DFT results

ordered Hg0.25Cd0.75S in Amm2 by WC -> average volume per atom 24.6 Å3/atom
CoCu5Al in I4mm by SevenNet-0 (machine-learned potential) -> average volume per atom 12.0 Å3/atom
B3InSb3As in Pmm2 by PBEsol -> average volume per atom 20.2 Å3/atom
USb2O6 in C2/m by PET-OMat-S+D3(BJ) (machine-learned potential) -> average volume per atom 14.8 Å3/atom; vs lab value: volume = 14.96 Å³/atom (diffraction)
Pb3CdTe4 in R-3m by HSE06 -> average volume per atom 32.8 Å3/atom
V9W2 in C2/m by PET-OMat-S (machine-learned potential) -> average volume per atom 13.9 Å3/atom
Lu3In3Te2Se4 in P1 by PBEsol (remark: doubtful: it relaxed to a cell whose proportions differ from the given one's by over 8%) -> average volume per atom 28.2 Å3/atom
Sc2Ag2Cr3WO16 in P-4m2 by PBEsol -> average volume per atom 12.5 Å3/atom